compound & space group & case & observed & theory & remark & volume per atom [Å³/atom] \\
\hline
cubic platinum(IV) selenide (PtSe₂) & Fd3̄m & - & PtSe2 (P-3m1): volume = 20.18 Å³/atom (diffraction) & r²SCAN & - & 23.9 \\
monoclinic Sr₂Sb₂O₅ & C2/m & - & - & PBEsol & - & 17.4 \\
orthorhombic MgTi₂Ta & Cmmm & - & - & PET-MAD-S 1.6 (machine-learned potential) & doubtful: it relaxed to a cell whose proportions differ from the given one's by over 8% & 18.7 \\
tetragonal gallium monophosphide (GaP) & I4/m & pressure: 1 GPa & GaP (F-43m) at ambient pressure: volume = 20.24 Å³/atom (diffraction) & HSE06 & - & 18.2 \\
trigonal CSi₅ & P3m1 & - & - & LDA & - & 16.3 \\
T′-lanthanum copper oxide & I4/mmm & +2% (001) biaxial strain & unstrained La2CuO4 (Cmce): volume = 13.63 Å³/atom (diffraction) & vdW-DF3-opt1 & - & 14.5 \\
Nb4B2SnGe & P-6m2 & - & - & r²SCAN & - & 15.7 \\
rhombohedral Li₂AgBiBr₆ & R3 & - & - & MACE-MPA-0 (machine-learned potential) & - & 29.1 \\
HfTi3Si2C6 & P3m1 & -1.5% biaxial strain in the (0001) plane & - & r2SCAN-L & - & 12.4 \\
trigonal Sn₃S₂Se₄ & P3m1 & - & - & LDA & - & 23.6 \\
trigonal Ca₃Mg₂Cu₂P₄ & P3̄m1 & - & - & HSE06 & - & 19.8 \\
monoclinic NaCrTiS₄ & Cm & pressure: 2.5 GPa & - & r²SCAN & - & 19.3 \\